Computed values

With optB88-vdW, we obtain for face-centered cubic Au a density of states within about 0.2 eV of the Fermi level of 0.288 states/eV per atom, a mean Fermi velocity of 13.45 10⁵ m/s, a shear modulus (Hill average) of 17.11 GPa, a Young's modulus (Hill average) of 49.39 GPa, an elastic constant C11 of 156.9 GPa and an elastic constant C12 of 137.6 GPa. Experimentally, Au (Fm-3m) has a shear modulus of 27 GPa (fcc), a Young's modulus of 79 GPa (fcc, 293 K, annealed), a C11 of 201.6 GPa (single crystal, 0 K) and a C12 of 163.8 GPa (single crystal). With rSCAN, we obtain for TaPtS4 (space group P2/m) (at 3 GPa) a density of states within about 0.2 eV of the Fermi level of 0.564 states/eV per atom. With LDA, we obtain for Hf2Nb2CrN5 (space group I4/mmm) (+2.4% biaxial strain in the (001) plane) a density of states within about 0.2 eV of the Fermi level of 0.437 states/eV per atom, a spin polarisation near the Fermi level of -0.21 % and a largest spin moment on one atom of 2.114 μB. Calculations on Ta (space group Im-3m) with PBE+SOC yield a density of states within about 0.2 eV of the Fermi level of 1.406 states/eV per atom and a mean Fermi velocity of 5.710 10⁵ m/s. With r²SCAN, we obtain for ZrRuSi (space group P-62m) a density of states within about 0.2 eV of the Fermi level of 0.426 states/eV per atom. Calculations on Ni2Cu3 (space group C2/m) (-2% uniaxial strain along [100]) with r²SCAN (remark: doubtful: the average over energy may be far from the value at the Fermi level itself, and can even change the other way) yield a density of states within about 0.2 eV of the Fermi level of 0.735 states/eV per atom. With PBEsol, we obtain for NbTi3Si2Ge2 (space group Pmmm) a density of states within about 0.2 eV of the Fermi level of 0.610 states/eV per atom. Calculations on TiYAl2O6 (space group P4/mmm) with revPBE yield a density of states within about 0.2 eV of the Fermi level of 0.251 states/eV per atom, a spin polarisation near the Fermi level of 99.98 % and a largest spin moment on one atom of 0.901 μB. Calculations on CsCl-type RuAl (-4.5% uniaxial strain along [001], other dimensions held) with PBEsol yield a density of states within about 0.2 eV of the Fermi level of 0.707 states/eV per atom, a mean Fermi velocity of 6.057 10⁵ m/s, an energy relative to the unstrained cell of 32.27 meV/atom and a uniaxial stress, positive in tension of -18.24 GPa. With PBE, we obtain for NbAs (space group Fm-3m) a density of states within about 0.2 eV of the Fermi level of 0.926 states/eV per atom, a mean Fermi velocity of 5.190 10⁵ m/s and an energy relative to the I41md structure of 445.0 meV/atom. Calculations on CoB (space group Pnma) with LDA (remark: doubtful) yield a density of states within about 0.2 eV of the Fermi level of 0.193 states/eV per atom. Calculations on Fe3Ga (space group Fm-3m) (on the lattice of Fe3Si) with RPBE yield a density of states within about 0.2 eV of the Fermi level of 0.701 states/eV per atom, a mean Fermi velocity of 2.853 10⁵ m/s, a spin polarisation near the Fermi level of -38.33 % and a largest spin moment on one atom of 2.380 μB. When unstrained Fe3Ga (Fm-3m) is measured, the ordered moment is 2.18 μB (for Fe, 298 K, site D). Calculations on La2Sb (space group I4/mmm) (+2% biaxial strain in the (001) plane) with PBE yield a density of states within about 0.2 eV of the Fermi level of 1.416 states/eV per atom, an energy relative to the unstrained cell of 7.036 meV/atom and a mean in-plane stress, positive in tension of 1.626 GPa. With PBEsol, we obtain for PdAu (space group R-3m) (remark: doubtful) a density of states within about 0.2 eV of the Fermi level of 0.656 states/eV per atom. Calculations on VGe3 (space group Pm-3n) (+1.5% uniaxial strain along [111]) with PBEsol yield a density of states within about 0.2 eV of the Fermi level of 0.556 states/eV per atom, a largest spin moment on one atom of 1.299 μB, an energy relative to the unstrained cell of -0.194 meV/atom and a uniaxial stress, positive in tension of -0.086 GPa. Calculations on NiCu2Hg (space group P4/mmm) with PBEsol yield a density of states within about 0.2 eV of the Fermi level of 0.310 states/eV per atom and a mean Fermi velocity of 5.607 10⁵ m/s. With PBE+D3(BJ), we obtain for NbReS2Te2 (space group P-6m2) (at 3 GPa) a density of states within about 0.2 eV of the Fermi level of 0.977 states/eV per atom. With r²SCAN, we obtain for Ta2TiC2Si (space group I4mm) a density of states within about 0.2 eV of the Fermi level of 0.228 states/eV per atom. With WC, we obtain for ZrTiNiSi3 (space group Amm2) a density of states within about 0.2 eV of the Fermi level of 0.741 states/eV per atom. Calculations on InCu3O2 (space group R-3m) (+2.4% biaxial strain in the (0001) plane) with PW91 yield a density of states within about 0.2 eV of the Fermi level of 0.035 states/eV per atom, an energy relative to the unstrained cell of 2.892 meV/atom and a mean in-plane stress, positive in tension of 1.214 GPa. Calculations on ordered In0.5Ga0.5N (space group P4/mmm) (at 5 GPa) with PBE (remark: doubtful) yield a density of states within about 0.2 eV of the Fermi level of 0.089 states/eV per atom. With PBE, we obtain for TiIrO4 (space group I-4m2) (+2% uniaxial strain along [110]) a density of states within about 0.2 eV of the Fermi level of 0.622 states/eV per atom, an energy relative to the unstrained cell of 2.242 meV/atom and a uniaxial stress, positive in tension of 2.910 GPa. Calculations on Fe2PBr (space group R3m) with PBE yield a density of states within about 0.2 eV of the Fermi level of 1.083 states/eV per atom, a mean Fermi velocity of 1.271 10⁵ m/s, a spin polarisation near the Fermi level of -69.06 % and a largest spin moment on one atom of 2.930 μB. Calculations on TiNbC (space group P3m1) (-1.5% biaxial strain in the (0001) plane) with r²SCAN yield a density of states within about 0.2 eV of the Fermi level of 0.913 states/eV per atom and a mean Fermi velocity of 2.725 10⁵ m/s.